According to HSE06, K3BaTcSb3F24 (space group Pmm2) has a calculated band gap of 3.72 eV. According to HSE06, Sr4Be4P4O19H3F (space group P1) has a calculated band gap of 7.54 eV. At the HSE06 level, K2InIO6 (space group Fm-3m) shows a calculated band gap of 0.97 eV. According to HSE06, Te4S2O13 (space group Pm) has a calculated band gap of 4.34 eV. At the DD-RSH-CAM with spin-orbit coupling level, NaLaHf2O6 (space group Pmn21) shows a calculated band gap of 7.04 eV. According to HSE06, Mo7BiGdCa7Sr8Ba8O48 (space group P1) has a calculated band gap of 3.64 eV. Experimentally, InTlTe2 (I4/mcm) has a band gap of 0.86 eV (indirect). According to HSE06, TlSe-type InTlTe2 has a calculated band gap of 0.94 eV. According to r2SCAN, Mn2W2SiB4 (space group Immm) has a calculated band gap of 0.00 eV. At the HSE06 level, FeSrO3 (space group Pm-3m) shows a calculated band gap of 0.26 eV. At the DD-RSH-CAM with spin-orbit coupling level, TiAlLaSrO6 (space group F-43m) shows a calculated band gap of 5.60 eV. At the HSE06 level, IrAl5Ga2O12 (space group R3) shows a calculated band gap of 4.43 eV. According to G0W0 with spin-orbit coupling, Sn2Cd3TeI4Br4 (space group P3m1) has a calculated band gap of 1.00 eV. At the HSE06 level, Nb5Ga23BePO48 (space group Cm) shows a calculated band gap of 1.18 eV. Experimentally, PbO2 (β, P42/mnm) has an optical gap of 1.7 eV. According to HSE06 with spin-orbit coupling, PbO2 (space group Pa-3) has a calculated band gap of 1.64 eV. According to r2SCAN+rVV10, ZrHfO4 (space group P-4m2) has a calculated band gap of 4.84 eV. Experimentally, MoSeS (P3m1) has an optical gap of 1.68 eV (film, 1 layer, photoluminescence). At the HSE06 level, MoSeS (space group Pmma) shows a calculated band gap of 1.49 eV. At the HSE06 level, Cr4Ni3O9 (space group C2/c) shows a calculated band gap of 3.99 eV. At the GW (G0W0@r2SCAN) level, AlGeTe (space group R-3m) (start: r²SCAN) shows a calculated band gap of 1.39 eV. According to HSE06, Cu2SiTe2Se (space group Cc) has a calculated band gap of 0.76 eV. When In0.5Ga0.5N (alloy, wurtzite, P63mc) is measured, the band gap is 1.75 eV (film, 295 K, optical absorption). At the HSE06 level, GaInN2 (space group P-4m2) shows a calculated band gap of 0.99 eV. According to r2SCAN, NbScSi (space group I4/mmm) has a calculated band gap of 0.00 eV. As measured, Ti2Bi2O7 (Fd-3m) has a band gap of 2.9 eV (powder). According to HSE06, Ti2Bi2O7 (space group P4_12_12) has a calculated band gap of 3.78 eV. At the HSE06 level, Sc5Au3Ag2O10 (space group Cmcm) shows a calculated band gap of 3.24 eV. According to G0W0 with spin-orbit coupling, SbO5SF (space group P2_1/c) has a calculated band gap of 5.82 eV. According to HSE06, Bi2Ba3Se6 (space group C2/m) has a calculated band gap of 1.24 eV. At the HSE06 level, WRbF6 (space group R-3) shows a calculated band gap of 2.09 eV. At the G0W0 with spin-orbit coupling level, NH4InSeS (space group I212121) shows a calculated band gap of 3.18 eV. According to r2SCAN+rVV10, HgFr2O2 (space group I4/mmm) has a calculated band gap of 2.19 eV. According to r2SCAN+rVV10, NiSr (space group P6_3/mmc) (spin polarization neglected) has a calculated band gap of 0.00 eV. At the HSE06 level, Be2ZnO3 (space group Cmc2_1) shows a calculated band gap of 5.81 eV. According to DD-RSH-CAM, NdTlS2 (space group R-3m) (remark: 4f levels left out) has a calculated band gap of 2.38 eV. According to HSE06, GdAs23Te12Se24 (space group Cm) has a calculated band gap of 1.14 eV.